Calculated properties

With GFN1-xTB (tight binding), we obtain for ordered Si0.5Ge0.5 in #160 (-0.5% equibiaxial strain in (0001)) a volume of 22.9 Å3/atom.

Calculations on PbMgSSe in #156 (at 2 gigapascals) with PBE yield a volume of 29.6 Å3/atom.

With rev-vdW-DF2, we obtain for BiSb3Se2Te4 in #160 a volume of 31.2 Å3/atom.

With PBEsol, we obtain for BaSrTi2O6 in Imm2 (+1.2% uniaxial strain along [100]) a volume of 12.4 Å3/atom.

Calculations on ZnSiN2 in P3m1 (-1% uniaxial strain along [0001]) with PET-MAD-S 1.6 (machine-learned potential) yield a volume of 10.4 Å3/atom.

Calculations on GeHfO3 in #38 with PBE+U yield a volume of 14.3 Å3/atom.

Calculations on Ti5CN4 in I4/m (+1.6% biaxial strain in the (001) plane) with CHGNet 0.3.0 (machine-learned potential) yield a volume of 9.9 Å3/atom.

Calculations on chalcopyrite ZnGeAs2 in #122 (+1.5% equibiaxial strain in (001)) with PBEsol yield a volume of 22.8 Å3/atom. Experiment gives unstrained ZnGeAs2 (I-42d) a volume of 22.40 Å³/atom (diffraction).

Calculations on K2MgH4 in #139 (+3.6% equibiaxial strain in (001)) with SevenNet-0 (machine-learned potential) yield a volume of 16.6 Å3/atom. In the lab, unstrained K2MgH4 (I4/mmm) shows a volume of 15.82 Å³/atom (diffraction).

With SevenNet-0 (machine-learned potential), we obtain for rosiaite-type CaSb2O6 a volume of 13.9 Å3/atom. In experiments on it, the volume is 13.27 Å³/atom (294 K, diffraction).

Calculations on MgZnPI in P3m1 with LDA yield a volume of 26.4 Å3/atom.

With PBE, we obtain for ordered W0.75Mo0.25Ge0.25Si1.75 in #38 (+3% equibiaxial strain in (010)) a volume of 14.5 Å3/atom.

With PBE, we obtain for GaBP2 in I212121 a volume of 15.7 Å3/atom.

Calculations on ordered In0.6Ga0.4P in #160 (-3% equibiaxial strain in (0001)) with LDA yield a volume of 21.8 Å3/atom.

With LDA, we obtain for rock-salt YN a volume of 14.0 Å3/atom. In experiments on it, the volume is 14.50 Å³/atom (diffraction).

With SevenNet-l3i5 (machine-learned potential), we obtain for Cu2Zn3O5 in R3m a volume of 12.1 Å3/atom.

With PBE+D3(BJ), we obtain for SbVBr8 in #3 a volume of 30.6 Å3/atom.

With r2SCAN, we obtain for MgGaAlSe4 in I-4 (at 4 GPa) a volume of 23.5 Å3/atom.

With PBE, we obtain for MgZnNI in #160 a volume of 17.6 Å3/atom.

Calculations on CsCl-type RhIn in #221 with PBEsol yield a volume of 16.3 Å3/atom. Experiment gives RhIn (Pm-3m) a volume of 16.32 Å³/atom (diffraction).

With PBEsol, we obtain for CdZn2O3 in Imm2 a volume of 13.0 Å3/atom.

With r2SCAN, we obtain for ordered CdS0.6Te0.4 in #160 a volume of 29.1 Å3/atom.

With SCAN, we obtain for HfTiO4 in P-4m2 a volume of 10.3 Å3/atom.

Calculations on BiTeCl in #186 (-0.75% uniaxial strain parallel to [0001]) with r2SCAN+D3(BJ) yield a volume of 33.0 Å3/atom.